Computed values

tetragonal titanium tungsten nitride (TiWN2) (P4/mmm) | PBE | atomic volume 10 Å3/atom
trigonal titanium tantalum tungsten nitride (TiTaW2N4) (P3m1) | PBE | DOS near EF (about ±0.2 eV) 0.496 states/eV per atom
tetragonal intermetallic Fe5Co2PdNi2 (P4/mmm) | PBE | total magnetic moment per atom 1.9 Bohr magnetons per atom
monoclinic GaAl5P5N (Cm) | GFN1-xTB (tight binding) | softest optical mode frequency at q = 0 (negative if unstable) 81.60 cm-1
Zr2VCN2 (P-3m1) | LDA (remark: doubtful) | DOS near EF (about ±0.2 eV) 0.454 states/eV per atom
hexagonal ordered Ta0.5Nb0.5Co2 (P-6m2) | PBEsol | atomic volume 12 Å3/atom
AlB2-type VB2 (P6/mmm) | LDA (remark: without LO-TO splitting) | highest Γ-point phonon frequency 967 cm-1
orthorhombic cadmium magnesium zinc telluride (Cd2MgZnTe4) (P2221) | PBE0@PBE | calculated smallest direct gap 2.739 eV
hexagonal intermetallic Mn3Fe3Sn2 (P-6m2) | PET-OMat-S (machine-learned potential) | atomic volume 14 Å3/atom
tetragonal thallium gallium phosphide (TlGa2P3) (I-4m2) | HSE03 | calculated E_gap 1.0 eV
CaSrZr2O6 (Amm2) | rigid-ion Morse (force field) | softest optical mode frequency at q = 0 (negative if unstable) -69.87 cm-1
monoclinic zinc cadmium indium selenide (ZnCdIn4Se8) (C2), -1% uniaxial strain parallel to [001] | PBEsol | calculated smallest direct gap 0.810 eV
orthorhombic titanium silicide (TiSi) (Cmmm), +0.5% equibiaxial strain in (010) | PBEsol (remark: without LO-TO splitting) | highest Γ-point phonon frequency 360 cm-1
monoclinic cesium indium copper oxide (Cs2InCuO2) (C2/m) | PBE | calculated smallest direct gap 0.182 eV
GaPSe4 (I-4), -3.6% biaxial strain in the (001) plane, other dimensions held | PET-OMat-S (machine-learned potential) | energy relative to the unstrained structure 7.096 meV atom⁻¹ | ⟨σ∥⟩ (tension positive) -1.230 GPa
ordered W0.5Mo0.5S2, sheet, biaxial strain ε∥ = +1% | PBE | electron affinity χ 4.3 eV
hexagonal magnesium scandium lead oxide (MgSc2PbO6) (P-6m2) | MACE-MPA-0 (machine-learned potential) | softest optical mode frequency at q = 0 (negative if unstable) -83.35 cm-1
rhombohedral ordered In0.4Ga0.6P (R3m) | PET-OMat-S (machine-learned potential) | G_VRH 38.12 GPa | VRH Young's modulus 96.07 GPa | elastic stiffness coefficient c11 121.2 GPa | elastic stiffness coefficient c12 40.35 GPa | elastic stiffness coefficient c13 34.16 GPa | elastic stiffness coefficient c33 141.8 GPa
orthorhombic ordered Mg0.5Zn0.5O (Pmn21), +3% uniaxial strain parallel to [001] | HSE06 | calculated smallest direct gap 3.347 eV; vs experimental value: Mg0.5Zn0.5O (alloy, P63mc): band gap = 4.5 eV (film)
CoNiCu (I4mm) | EAM (force field) | G_VRH 70.80 GPa | VRH Young's modulus 184.7 GPa | elastic stiffness coefficient c11 278.8 GPa | elastic stiffness coefficient c12 64.73 GPa | elastic stiffness coefficient c13 129.8 GPa | elastic stiffness coefficient c33 207.7 GPa
monoclinic intermetallic Au2In3 (C2/m) | r²SCAN+rVV10 (remark: doubtful: it includes the strain energy of another functional's geometry) | ΔEf -0.2 eV per atom
tetragonal manganese indium gallium carbide (Mn6InGaC2) (P4/mmm), -3% equibiaxial strain in (001) | AM05 | DOS near EF (about ±0.2 eV) 0.719 states/eV per atom | spin polarisation near the Fermi level -41.21 % | largest local magnetic moment (spin contribution) 2.542 μ_B
Ag3AuCu2Sn2 (Amm2), at 15 GPa | LAK | DOS near EF (about ±0.2 eV) 0.245 states/eV per atom
monoclinic Zr3CN2 (C2/m), +3% uniaxial strain parallel to [100] | PBE | unit cell dimension a 17.52 Å | b-axis lattice constant 3.259 Å | c lattice constant 5.650 Å | crystal density 6.871 g/cc | ⟨dNN⟩ 2.306 Å | shortest C–neighbor distance in the first coordination shell 2.294 Å